1. zinc-blende MgSe: SCAN V/N 26.0 Å³/atom
2. breithauptite (NiSb): DFT (PBE) V/N 17.7 Å³/atom [experimental value: volume = 17.22 Å³/atom (diffraction)]